According to r²SCAN, MgCd3S4 in P-43m (remark: without LO-TO splitting) has a top zone-centre optical mode of 332 cm-1.

According to HSE06+D3, SiSe2 in Ibam, orthorhombic (at 2 GPa) (remark: without LO-TO splitting) has a top zone-centre optical mode of 528 cm-1. Experiment gives SiSe2 (bulk chain structure of edge-sharing tetrahedra, Ibam) at ambient pressure a highest zone-centre phonon of 515 cm⁻¹ (Raman).

According to PBEsol, CdYZn4 in P6/mmm, hexagonal (remark: without LO-TO splitting) has a top zone-centre optical mode of 202 cm-1.

According to PET-OMat-S+D3(BJ) (machine-learned potential), Bi4Sb2S3 in P-3m1, trigonal ((0001) plane strained biaxially by +0.75%) (remark: without LO-TO splitting) has a top zone-centre optical mode of 206 cm-1.

At the PET-OMAD-S (machine-learned potential) level, SnSi5 in I-4m2, tetragonal (remark: without LO-TO splitting) shows a top zone-centre optical mode of 472 cm-1.

According to PET-OMat-S (machine-learned potential), In2Ga3NAs4 in R3m (+2% biaxial strain in the (0001) plane) (remark: without LO-TO splitting) has a top zone-centre optical mode of 542 cm-1.

According to LDA, diamond cubic Sn ((110) plane strained biaxially by +1%) (remark: without LO-TO splitting) has a top zone-centre optical mode of 191 cm-1. Experimentally, Sn (alpha-Sn, diamond structure, Fd-3m) has a highest zone-centre phonon of 197 cm⁻¹ (film, Raman spectroscopy).

At the r²SCAN level, InGa5PSb5 in Pmm2, orthorhombic (remark: without LO-TO splitting) shows a top zone-centre optical mode of 310 cm-1.

At the r²SCAN level, Li2InYSe4 in P2/m, monoclinic (remark: without LO-TO splitting) shows a top zone-centre optical mode of 274 cm-1.

At the r²SCAN+rVV10 level, RuBr3 in C2/m, monoclinic (remark: without LO-TO splitting) shows a top zone-centre optical mode of 242 cm-1.

At the SG4 level, Rb2CsNbS4 in I-42m (remark: without LO-TO splitting) shows a top zone-centre optical mode of 424 cm-1.

According to r²SCAN, In2GaAsPSb in Cm, monoclinic (shear strain of +2.25% between the [100] and [010] directions) (remark: without LO-TO splitting) has a top zone-centre optical mode of 339 cm-1.

According to HSE06, InAlSi2 in P4/mmm, tetragonal (remark: doubtful: it relaxed to a cell whose proportions differ from the given one's by over 8%; without LO-TO splitting) has a top zone-centre optical mode of 273 cm-1.

According to r²SCAN, Hg4S2SeTe in Cm, monoclinic (in the Pb4S2SeTe lattice) (remark: without LO-TO splitting) has a top zone-centre optical mode of 267 cm-1.

At the PBEsol level, MgRuSn in Pmmm (remark: without LO-TO splitting) shows a top zone-centre optical mode of 299 cm-1.

At the PBEsol level, BaIrPdO6 in P312, trigonal ((0001) plane strained biaxially by -1.6%) (remark: without LO-TO splitting) shows a top zone-centre optical mode of 679 cm-1.